compound  symmetry  system  experiment  functional  remark  computed minimum direct energy gap [eV]
zinc-blende GaP  F-43m  (110) surface, 9.7 Å film  bulk GaP (F-43m): smallest direct gap 2.78 eV (E0 end point of the alloy series)  GGA-PBEsol  -  1.640
BiScSb2Se3Te3  Pm, no. 6  free-standing 2D crystal, thickness 1 layer  -  HSE  -  1.671
GaBP2  P3m1  -  -  LDA  -  1.005
NbNaSe2  P63/mmc, no. 194  (11-20) slab, 7.0 Å thick  -  GGA-PBEsol  doubtful: the gap is so narrow that the bands may be crossed or inverted  0.046